Calculated properties

Within DFT (PBE), a two-dimensional crystal of SrPSe3 is found to have an E_vac − E_VBM of 5.93 eV.

The (010) surface of Pb4SnS3Te2 [I4mm] (12.5 Å film) was studied in r2SCAN+rVV10, where its E_vac − E_VBM equals 3.98 eV.

Within HSE06 hybrid DFT, the (100) surface of Sc3GaN4 [I4/mmm] (4.5 Å film) is found to have an E_vac − E_VBM of 4.33 eV.

Within DFT (PBEsol), Cu2O(111) [Pn-3m, cubic] (10.0 Å film) is found to have an E_vac − E_VBM of 4.92 eV. Measurements on it find an ionisation energy of 5.78 eV ((111) face, 90 K, 6 eV laser photoemission).

Within DFT (PBE), the (010) surface of monoclinic ZrO2 [P21/c] (5.2 Å film) is found to have an E_vac − E_VBM of 3.79 eV.

The (001) surface of BiS2 [C2/m] (4.4 Å film) was studied in PW91, where its E_vac − E_VBM equals 5.63 eV.

Within r2SCAN meta-GGA, MgZnSSe(11-20) [P3m1, trigonal] (4.0 Å film) is found to have an E_vac − E_VBM of 6.52 eV.

A two-dimensional crystal of WMo3O12 [Amm2, orthorhombic] (1 layer) was studied in rev-vdW-DF2 (remark: doubtful), where its E_vac − E_VBM equals 8.26 eV.

HfGeO4(001) [I41/a, tetragonal] (5.3 Å film) was studied in revPBE, where its E_vac − E_VBM equals 7.13 eV.

Within DFT (PBE), the (11-20) surface of BeZnS2 [R3m] (9.0 Å film) is found to have an E_vac − E_VBM of 6.17 eV.

Within SCAN, the (001) surface of Zn2Te3O8 [C2/c] (11.5 Å film) is found to have an E_vac − E_VBM of 6.12 eV.

Within DFT (PBEsol), a two-dimensional crystal of SiGe3H (with F for the outermost H) is found to have an E_vac − E_VBM of 7.06 eV.

monoclinic NaOH(010) (6.7 Å film) was studied in DFT-LDA, where its E_vac − E_VBM equals 4.40 eV.

Within rev-vdW-DF2, a two-dimensional crystal of GeSb2Se2Te2 [R3m, rhombohedral] (1 layer) (remark: doubtful) is found to have an E_vac − E_VBM of 5.24 eV.

Within DFT-LDA, a two-dimensional crystal of orthorhombic GeS [Pnma, orthorhombic] (1 layer) is found to have an E_vac − E_VBM of 5.07 eV. Measurements on GeS (orthorhombic (GeS-type, Pnma)) find an ionisation energy of 5.7 eV (photoemission).

Within r2SCAN+rVV10, a two-dimensional crystal of 1T-HfS2 [P-3m1, trigonal] (1 layer) is found to have an E_vac − E_VBM of 6.71 eV.

Ti2N2O(010) [Cc, monoclinic] (10.2 Å film) was studied in r2SCAN meta-GGA, where its E_vac − E_VBM equals 6.50 eV.

A two-dimensional crystal of WMoO6 [Pmc21, orthorhombic] (2 layers) was studied in optB86b-vdW (remark: doubtful), where its E_vac − E_VBM equals 7.81 eV.

Within DFT-LDA, a two-dimensional crystal of Bi3SbTe4Se2 (remark: doubtful) is found to have an E_vac − E_VBM of 5.57 eV.

Within HSEsol, a two-dimensional crystal of HfZrS4 [P2/m, monoclinic] (1 layer) is found to have an E_vac − E_VBM of 6.96 eV.

Within DFT-LDA, a two-dimensional crystal of Bi2Te2S [R3m, rhombohedral] (2 layers) (remark: doubtful) is found to have an E_vac − E_VBM of 4.00 eV.

Within PBEsol+D3, theta-Al2O3(001) (11.0 Å film) is found to have an E_vac − E_VBM of 6.70 eV.

Within HSE06@PBE, a (110) thin film of KNaH2 (about 10 Å thick ({100} on the underlying cubic axes), with Rb for the outermost K) is found to have an E_vac − E_VBM of 3.83 eV.

rock-salt ZnO(001) [Fm-3m, cubic] (8.5 Å film) was studied in PBE0@PBE, where its E_vac − E_VBM equals 6.93 eV. Measurements on ZnO (P63mc) find an ionisation energy of 7.82 eV (photothreshold).